Computed values

At the r²SCAN+rVV10 level, leiteite ZnAs2O4 shows a volume of 14.1 A^3/atom. In experiments on ZnAs2O4 (P21/c), the volume is 14.33 Å³/atom (diffraction).
At the HSE06 with spin–orbit coupling level, n-type carriers in ZnBa2TeO6 (#166) shows a thermoelectric power at 300 K and a carrier density of 1e+18 cm⁻³ of -375 μV K⁻¹, a thermoelectric power at 300 K and a carrier density of 1e+19 cm⁻³ of -188 μV K⁻¹ and a thermoelectric power at 300 K and a carrier density of 1e+20 cm⁻³ of -59 μV K⁻¹.
According to HSE06 with spin–orbit coupling, n-type carriers in PdRb3H5 (#127) has a thermoelectric power at 900 K and a carrier density of 1e+18 cm⁻³ of -770 μV K⁻¹, a thermoelectric power at 900 K and a carrier density of 1e+19 cm⁻³ of -571 μV K⁻¹, a thermoelectric power at 900 K and a carrier density of 1e+20 cm⁻³ of -373 μV K⁻¹ and a thermoelectric power at 900 K and a carrier density of 1e+21 cm⁻³ of -178 μV K⁻¹.
According to r²SCAN+rVV10, ordered CdSn0.5Si0.5As2 (#82) (calculated at 600 K) has a κph ∥ a of 2.7 W/m-K, a lattice thermal conductivity along the b axis of 2.7 W/m-K and a κ_lat (c axis) of 2.5 W/m-K.
According to r²SCAN+U, VO (#59) (calculated at 300 K) has a 50% quantile of the κL-weighted phonon frequency distribution of 135 1/cm and a 90% quantile of the κL-weighted phonon frequency distribution of 237 1/cm.
According to DFT (r2SCAN), ordered Cs0.25Na0.75Li3GeO4 (#87) has a one-dimensional r.m.s. amplitude of vibration of cesium atoms at 0 K of 0.040 Å, a one-dimensional r.m.s. amplitude of vibration of sodium atoms at 0 K of 0.077 Å, a one-dimensional r.m.s. amplitude of vibration of lithium atoms at 0 K of 0.082 Å, a one-dimensional r.m.s. amplitude of vibration of germanium atoms at 0 K of 0.037 Å and a one-dimensional r.m.s. amplitude of vibration of oxygen atoms at 0 K of 0.061 Å.
At the DFT (r2SCAN) level, Bi4Pd4Zr3 (#121) (calculated at 600 K) shows a median heat-carrier MFP of 68 nm, a median group velocity of heat-carrying phonons of 1.9 km s⁻¹ and a thermal-conductivity-weighted median phonon lifetime of 28 ps.
According to DFT (r2SCAN), φ-In2Ag has an energy of the highest-frequency phonon mode of 21 meV.